Computed values

Mn2Sn3O8 (C2/m) was studied in DFT-HSE06, where its optical dielectric constant equals 3.63, its refractive index equals 1.90, its optical birefringence equals 0.120, its reflectance R (hν < Eg) equals 0.097 and its electronic polarizability equals 18.8 Å³ per formula unit. SrTiTeO6 (P312) was studied in DFT-r2SCAN, where its highest linear electro-optical (Pockels) coefficient equals 4.31 pm/V, its maximum n³r equals 35.7 pm/V and its maximum electro-optic figure of merit n³r/ε (ε along the field) equals 2.44 pm/V. Within DFT-HSE06, the cadmium zinc sulfide CdZnS₂ (Pmn2₁) is found to have an optical dielectric constant of 5.14, a refractive index of 2.27, an optical birefringence of 0.029, a reflectance R (hν < Eg) of 0.151 and an electronic polarizability of 12.3 Å³ per formula unit. Ca2CrVO7 (Cm) was studied in r2SCAN+U and HSE06, where its stiffness matrix element C44 equals 39.0 GPa, its stiffness matrix element C55 equals 45.1 GPa, its stiffness matrix element C66 equals 30.1 GPa, its stiffness matrix element C15 equals -7.7 GPa, its stiffness matrix element C25 equals 22.1 GPa and its stiffness matrix element C35 equals 5.1 GPa. Within DFT-r2SCAN, RbTlS₂O₈ (R32) is found to have an ordinary refractive index of 1.708 and a refractive index for polarisation parallel to the c-axis of 1.684. P-type conduction in strontium iridium phosphide SrIrP (P2₁3) was studied in r2SCAN+SOC (remark: The undoped crystal's own electrons and holes change the coefficient by 10 μV/K or more up to 10²¹ per cm³ at 300 K, up to 10²¹ at 600 K and up to 10²¹ at 900 K, and the second set's often at heavier doping and lower temperature too. Those values hang on the overlap, and on giving electrons and holes the same relaxation time. r2SCAN can close a real gap. HSE06 gives these bands no gap), where its 900 K Seebeck coefficient when doped to 1e+18 carriers per cubic centimeter equals 9 μV K⁻¹, its 900 K Seebeck coefficient when doped to 1e+19 carriers per cubic centimeter equals 9 μV K⁻¹, its 900 K Seebeck coefficient when doped to 1e+20 carriers per cubic centimeter equals 9 μV K⁻¹ and its 900 K Seebeck coefficient when doped to 1e+21 carriers per cubic centimeter equals 12 μV K⁻¹. Within DFT-r2SCAN, epsilon-FeSi-type nickel monosilicide is found to have a plasma frequency of 2.9 eV, a vF,rms of 0.36 ×10⁶ m/s, a ħω_ln of 17 meV, a coupling-weighted RMS phonon energy of 23 meV, a λ⟨(ħω)²⟩ of 130 meV² and a phonon energy at which the cumulative electron-phonon coupling λ(ω) reaches half its total of 18 meV. In experiments on NiSi (Pnma), the plasma energy is 3.8 eV (Drude fit to optical constants). Within r2SCAN+rVV10, the copper gallium aluminum telluride Cu₂GaAlTe₄ (I4̄2m) (at 600 K) is found to have a κL along a in a single 100 nm grain of 3.2 W/m·K, a b-axis lattice thermal conductivity of a single 100 nm grain of 3.2 W/m·K and a κL along c in a single 100 nm grain of 2.4 W/m·K.